First-principles data

Within SevenNet-l3i5 (machine-learned potential), Pr<sub>2</sub>Ni<sub>2</sub>O<sub>3</sub>N (space group Fmmm, no. 69) (remark: doubtful: it relaxed to a cell whose proportions differ from the given one's by over 8%) is found to have a volume of 13.1 Å³ per atom.

Cu2I4BrCl (space group Pm) was studied in LDA, where its volume equals 27.4 Å³ per atom.

Ti2CoNiGe2 (space group Pmc21) was studied in GGA-PBEsol, where its volume equals 13.4 Å³ per atom.

Bi<sub>5</sub>Sb<sub>7</sub> (space group Cm, no. 8) was studied in r²SCAN, where its volume equals 34.0 Å³ per atom.

Hg4S3Te (space group Pmn21) was studied in r²SCAN, where its volume equals 28.3 Å³ per atom.

Nb<sub>3</sub>Ag<sub>2</sub> (space group Fmmm, no. 69) was studied in HSE06, where its volume equals 17.7 Å³ per atom.

Within r²SCAN, V<sub>3</sub>W<sub>3</sub>Ge<sub>2</sub> (space group R32, no. 155) is found to have a volume of 14.2 Å³ per atom.

HgZnS2 (space group I-42d) was studied in vdW-DF-cx, where its volume equals 22.9 Å³ per atom.

Within PET-MAD-S 1.6 (machine-learned potential), Pd<sub>8</sub>Bi<sub>3</sub>P (space group Cm, no. 8) (remark: doubtful: it relaxed to a cell whose proportions differ from the given one's by over 8%) is found to have a volume of 18.1 Å³ per atom.

Mg<sub>3</sub>Pd<sub>4</sub>Al<sub>2</sub> (space group P-3m1, no. 164) was studied in r²SCAN, where its volume equals 15.4 Å³ per atom.

Within MACE-MPA-0 (machine-learned potential), Al<sub>3</sub>Ga<sub>2</sub>P<sub>5</sub> (space group Imm2, no. 44) is found to have a volume of 20.8 Å³ per atom.

Within r²SCAN, WC-type VN is found to have a volume of 8.5 Å³ per atom. Experiment gives VN (Fm-3m) a volume of 8.82 Å³/atom (293 K, diffraction).

BaSrTi<sub>2</sub>Sn<sub>4</sub>O<sub>12</sub> (space group I4mm, no. 107) was studied in MACE-MPA-0 (machine-learned potential) (remark: doubtful: it relaxed to a cell whose proportions differ from the given one's by over 8%), where its volume equals 14.2 Å³ per atom.

Within GGA-PBEsol, ScTaO<sub>4</sub> (space group Pnc2, no. 30) is found to have a volume of 11.6 Å³ per atom.

Pt<sub>2</sub>Se<sub>3</sub>S (space group P-3m1, no. 164) was studied in r²SCAN+D3(BJ), where its volume equals 20.5 Å³ per atom.

ScTiIrNi (space group F-43m) was studied in GGA-PBEsol, where its volume equals 14.8 Å³ per atom.